Simulation summary

Ti4Nb2C3N3 [Pm, no. 6] (+0.8% equibiaxial strain in (001)) was studied in DFT-r2SCAN, where its density of states within about 0.4 eV of the Fermi energy equals 0.319 states/eV per atom, its E_strain equals 2.153 meV/atom and its avg. in-plane stress (+ = tension) equals 4.366 GPa.
Sn2GeSi [Cm, no. 8] was studied in DFT-PBE, where its density of states within about 0.4 eV of the Fermi energy equals 0.071 states/eV per atom.
Within DFT-PBEsol, Li2TaNbO6 [C2, no. 5] (+1% equibiaxial strain in (100)) is found to have a maximum distance from Ta to its first-shell neighbors of 2.040 Å and a lattice strain perpendicular to the (100) planes of -0.042 %.
Within DFT-PBEsol, CdZn4S5 [R3m] (+1.2% biaxial strain in the (10-10) plane) is found to have a calculated minimum direct band gap of 1.410 eV. In experiments on CdZn4S5 (alloy, F-43m), the band gap is 3.25 eV (film, 190 nm, optical absorption).
Within DFT-r2SCAN, LiYAgP2 [Pmmm] (+2% uniaxial strain along [010], other dimensions held) is found to have a density of states within about 0.2 eV of the Fermi energy of 0.324 states/eV per atom.
A nanosheet of SnCdSe2 (+3% uniaxial strain along the shortest lattice vector, other dimensions fixed) was studied in DFT-PBEsol (remark: doubtful), where its ionization potential equals 5.45 eV.
ErMnGe [Pnma, no. 62] was studied in DFT-PBE (remark: 4f levels left out), where its calculated band gap on the k-point mesh, which may exceed the true gap (0 if below 0.1 eV) equals 0.00 eV.
BaB2S4 [Cc, no. 9] (+2.4% equibiaxial strain in (100)) was studied in DFT-PBEsol (remark: doubtful: the k-points may have missed a band edge, or a crossing of bands), where its electron band mass equals 1.07 m_0.
HfTi4CN4 [Imm2] (on the lattice of HfZr4CN4) was studied in SCAN, where its density of states within about 0.2 eV of the Fermi energy equals 0.428 states/eV per atom.
Ni2GeSi [Pmn21, no. 31] was studied in DFT-PBE (remark: doubtful: it includes the strain energy of another functional's geometry), where its formation energy equals -0.39 eV per atom.
Within vdW-DF-cx, NbMoTe3 [P21/m, no. 11] (in the NbMoSe3 lattice) is found to have a density of states within about 0.2 eV of the Fermi energy of 0.522 states/eV per atom.
Within PBE+D4, In2TeSe [Cm, no. 8] (ε_[100] = -1.6%, uniaxial) (remark: doubtful: the gap is so narrow that the bands may be inverted) is found to have a harmonic average of the effective mass of holes over crystal directions of 0.107 m_0.